Simulation summary

formula & space group & case & functional & remark & volume [Å³/atom] & measured \\
\hline
Hf$_{3}$TiNb$_{2}$N$_{6}$ & No. 164 & (0001) in-plane biaxial strain of -0.75% & GGA-PBEsol & - & 11 & - \\
Rb$_{2}$PdNi$_{3}$O$_{6}$ & No. 12 & - & PBE+U & - & 17 & - \\
Sr2HfSnO6 & P4/mmm & at 5 GPa & GGA-PBEsol & - & 13 & - \\
Cs2PbO3 & Cmc21 & at 4 GPa & TPSS & - & 21 & - \\
CdHg3Br8 & P-42m & - & PBE+D3(BJ) & - & 33 & - \\
ZnSnPAs & I212121 & -3% biaxial strain in the (001) plane & GGA-PBE & - & 24 & - \\
W$_{7}$Mo & No. 115 & uniaxial strain ∥ [110]: -1.5% & r²SCAN & - & 16 & - \\
GeTiO3 & R-3 & - & vdW-DF2 & - & 15 & - \\
trivanadium tetrasulfide & No. 176 & uniaxial strain ∥ [11$\bar{2}$0]: -0.8% & GGA-PBE & - & 17 & unstrained V3S4 (P63/m): volume 16.89 Å³/atom (100 K, diffraction) \\
ZrSi$_{3}$Ge$_{4}$ & No. 156 & - & GGA-PBE & - & 24 & - \\
rutile-type zirconium oxide & No. 136 & (100) in-plane biaxial strain of +1.2% & rigid-ion Morse (force field) & - & 13 & unstrained ZrO2 (P21/c): volume 11.73 Å³/atom (298 K, diffraction) \\
L10 CoPt & - & AFM, alternating (100) planes & GGA-PBE & - & 13 & CoPt (P4/mmm): volume 13.34 Å³/atom (diffraction) \\
titanium monoarsenide & No. 194 & (0001) in-plane biaxial strain of +2% & GGA-PBE & - & 18 & - \\
Mn2Fe5 & R-3m & +3% uniaxial strain along [0001] & GGA-PBE & doubtful & 11 & - \\
Cu3Au-type ScIr$_{3}$ & - & - & vdW-DF-C09 & - & 15 & - \\
Al$_{2}$TaNbO$_{8}$ & No. 12 & - & MACE-MPA-0 (machine-learned potential) & - & 11 & - \\
Cd$_{3}$Hg$_{2}$Te$_{5}$ & No. 160 & (100) in-plane biaxial strain of +2% & MACE-MPA-0 (machine-learned potential) & - & 38 & - \\
Zr2Ti2VN5 & R3m & - & GGA-PBEsol & - & 10 & - \\
W$_{2}$IrAg & No. 25 & - & GGA-PBE & - & 16 & - \\
wurtzite cadmium(II) sulfide & - & (0001) in-plane biaxial strain of +0.75% & PET-OMat-S (machine-learned potential) & - & 26 & unstrained CdS (P63mc): volume 25.12 Å³/atom (diffraction) \\
Rb2SbNbO6 & Fm-3m & - & PET-OMAD-S (machine-learned potential) & - & 13 & - \\
TaVF & No. 8 & (001) in-plane biaxial strain of +1% & PET-OMAD-S (machine-learned potential) & - & 14 & - \\
KScO$_{2}$ & No. 166 & uniaxial strain ∥ [1$\bar{1}$00]: +3% & GGA-PBEsol & - & 14 & - \\
RuPt$_{2}$NiSi$_{4}$ & No. 6 & - & GGA-PBEsol & - & 14 & - \\
In$_{3}$Ga$_{3}$Al$_{2}$N$_{8}$ & No. 8 & (100) in-plane biaxial strain of +3% & GFN1-xTB (tight binding) & - & 15 & - \\
In2GaAlN4 & P3m1 & +2.4% uniaxial strain along [0001] & GFN1-xTB (tight binding) & - & 15 & - \\
aurous bromide & No. 141 & external pressure of 6 GPa & AM05 & - & 23 & AuBr (I41/amd) at ambient pressure: volume 27.85 Å³/atom (diffraction) \\
Ba2HfPbO6 & P4/mmm & - & GGA-PBE & - & 16 & - \\
In7AlAs8 & Pmm2 & - & PET-OMAD-S (machine-learned potential) & - & 28 & - \\
SiSn & No. 8 & uniaxial strain ∥ [010]: -0.75% & r²SCAN & - & 27 & - \\
InGa$_{3}$AlN$_{5}$ & No. 160 & - & GGA-PBE & - & 12 & - \\
VNbSiN & No. 160 & external pressure of 1.5 GPa & PET-MAD-S 1.6 (machine-learned potential) & doubtful: it relaxed to a cell whose proportions differ from the given one's by over 8% & 12 & - \\